Calculated properties

crystal & space group & case & method & remark & result & measured \\
\hline
Mg2TiSiN4 & Pmn21 & neutral Si vacancy, 32-atom cell, from the pure elements & r2SCAN & - & defect formation enthalpy ΔH$_{f}$ 11.83 eV & - \\
HfZr$_{2}$Co & Cmc2$_{1}$ & - & r2SCAN & - & N(E) within ~0.4 eV of E$_{F}$ 1.145 states/eV per atom; energy of mixing ΔE$_{mix}$ (reference states: Zr$_{3}$Co and Hf$_{3}$Co, both in space group Cmcm) 1.462 meV atom⁻¹ & - \\
Ti$_{2}$WCu & P4/mmm & - & r2SCAN+D3(BJ)-ATM & - & N(E) within ~0.4 eV of E$_{F}$ 0.938 states/eV per atom & - \\
CaWO$_{4}$ & C2/c & Zn incorporated on the W sublattice, on 1 of 4 sublattice sites & r2SCAN & doubtful & calculated width of the largest electronic gap close to E$_{F}$ 2.755 eV & - \\
K$_{2}$SrCd$_{2}$O$_{4}$ & C2/m & (010) surface, 7.4 Å thick & LDA & - & ionization energy 4.31 eV & - \\
ZrTiN$_{2}$ & I4$_{1}$/amd & (001) surface, 4.4 Å thick & r2SCAN & - & workfunction 2.49 eV & - \\
V$_{3}$Cr$_{3}$W$_{2}$ & R$\bar{3}$m & - & r2SCAN & - & cell volume per atom 13.2 Å^3/atom & - \\
Ba$_{4}$Nb$_{3}$O$_{10}$ & I4/mmm & neutral Ba monovacancy (12-fold site), cell size N$_{atoms}$ = 34 & SG4 & - & N(E) within ~0.4 eV of E$_{F}$ 0.219 states/eV per atom & - \\
TiSe$_{2}$ & P$\bar{3}$c1 & nanosheet, number of layers: 1 & r2SCAN+D3(BJ) & doubtful: the gap is so narrow that the bands may be crossed or inverted & calculated minimum direct band gap 0.112 eV & TiSe2 (P-3c1): band gap = 0.09 eV (film, 3 layers, 10 K, ARPES) \\
RhZn$_{2}$Ga & P4/mmm & Ag incorporated on the Rh sublattice, on 1 of 8 sublattice sites & r2SCAN+SOC & - & N(E) within ~0.4 eV of E$_{F}$ 0.320 states/eV per atom & - \\
NbRu$_{2}$Al & Fm$\bar{3}$m & - & r2SCAN & - & N(E) within ~0.4 eV of E$_{F}$ 0.080 states/eV per atom & - \\
Ta$_{3}$B$_{2}$ & P4/mbm & Cd incorporated on the Ta sublattice (6-fold site), on 1 of 24 sublattice sites & PET-OMat-S (machine-learned potential) & - & energy of substitution 4.40 eV & - \\
La$_{2}$Rh$_{4}$AlGe$_{3}$ & P$\bar{4}$m2 & neutral native Al interstitial, cell size N$_{atoms}$ = 30 & HSE06 & - & N(E) within ~0.4 eV of E$_{F}$ 0.396 states/eV per atom & - \\
PdAu$_{2}$Sn$_{3}$ & R$\bar{3}$c & Ag incorporated on the Pd sublattice, on 1 of 4 sublattice sites & PBEsol & - & energy of substitution 1.03 eV & - \\
MgCd$_{2}$O$_{3}$ & Cmc2$_{1}$ & - & HSE06 & - & a 10.53 Å; unit-cell parameter b 6.067 Å; c lattice constant 5.483 Å; density ρ 5.633 g/cc; ⟨d$_{NN}$⟩ 2.044 Å; smallest interatomic separation 1.969 Å & - \\
TiTa2Ru4Al & - & (110) film, about 9 Å thick, with Ag for the outermost Al & HSE06 & - & workfunction 4.76 eV & - \\
VMo & Fd$\bar{3}$m & neutral vanadium monovacancy, V-rich environment, 32 atoms per supercell & PET-OMat-S (machine-learned potential) & - & defect formation enthalpy ΔH$_{f}$ 3.36 eV & - \\
IrCo & R3m & Fe incorporated on the Co sublattice (site 4 of 4), 25% Fe doping & rev-vdW-DF2 & not the ground state & N(E) within ~0.4 eV of E$_{F}$ 1.292 states/eV per atom; spin polarization near the Fermi level -13.47 %; net μ$_{spin}$ per cell 6.589 μB; maximum site-projected spin moment 1.939 μB & - \\
HfNiP & Pnma & Y incorporated on the Hf sublattice, on 1 of 8 sublattice sites & N12 & - & N(E) within ~0.4 eV of E$_{F}$ 0.486 states/eV per atom & - \\
Ba$_{4}$NiSbO$_{8}$ & P2/m & - & CAM-B3LYP & doubtful & calculated width of the largest electronic gap close to E$_{F}$ 4.497 eV & - \\
Zr$_{2}$Co$_{2}$Au & P4/mbm & neutral Co monovacancy, cell size N$_{atoms}$ = 30 & PBEsol+DMFT & - & maximum long-time d-shell magnetic moment in the paramagnetic phase 0.209 μB; instantaneous d-shell moment (maximum over sites) 1.426 μB & - \\
Mg$_{2}$TiGa & P4/mmm & - & PBEsol+DMFT & - & maximum long-time d-shell magnetic moment in the paramagnetic phase 0.511 μB; instantaneous d-shell moment (maximum over sites) 1.811 μB & - \\
YCu$_{3}$P$_{2}$ & P$\bar{3}$m1 & (11$\bar{2}$0) surface, 7.9 Å thick & PET-OMat-S (machine-learned potential) & - & surface energy 0.86 J m⁻² & - \\
Cu$_{7}$Al$_{3}$ & C2/m & (100) surface, 19.2 Å thick & r2SCAN+D4 & - & surface energy 2.02 J m⁻² & - \\
CaAg$_{2}$GeS$_{4}$ & I222 & - & r2SCAN & - & reciprocal of the direction-averaged inverse hole effective mass 0.411 m₀ & - \\
YZn$_{2}$Ga & P6$_{3}$/mmc & (10$\bar{1}$0) surface, 11.1 Å thick & r2SCAN+D3(BJ)-ATM & - & workfunction 3.10 eV & - \\
Ti$_{3}$Ni$_{3}$Ge$_{2}$Si & P$\bar{6}$2m & (10$\bar{1}$0) surface, 5.3 Å thick & HSE12s & - & calculated band gap E$_{g}$ 0.00 eV & - \\
Cs$_{2}$Na$_{3}$Br$_{5}$ & C2/m & - & WC & doubtful & reciprocal of the direction-averaged inverse hole effective mass 1.545 m₀ & - \\
hexagonal Cr$_{2}$N & - & As incorporated on the N sublattice (site 1 of 2), 16.7% As doping & r2SCAN & - & ⟨d⟩ from the doped site to its 6 NNs 2.436 Å; per-atom volume change ΔV/V$_{0}$ 6.403 % & - \\
Ca$_{2}$ScPt$_{4}$Si$_{3}$ & C222 & neutral Ca monovacancy, cell size N$_{atoms}$ = 30 & r2SCAN & doubtful: the average over energy may be far from the value at the Fermi level itself, and can even change the other way & N(E) within ~0.4 eV of E$_{F}$ 0.517 states/eV per atom & - \\
Mg$_{2}$RhSi & P6$_{3}$/mmc & - & r2SCAN & - & a 4.165 Å; c lattice constant 8.879 Å & - \\
MgRhZn & I4mm & Li incorporated on the Mg sublattice, on 1 of 9 sublattice sites & r2SCAN & - & N(E) within ~0.4 eV of E$_{F}$ 0.267 states/eV per atom & - \\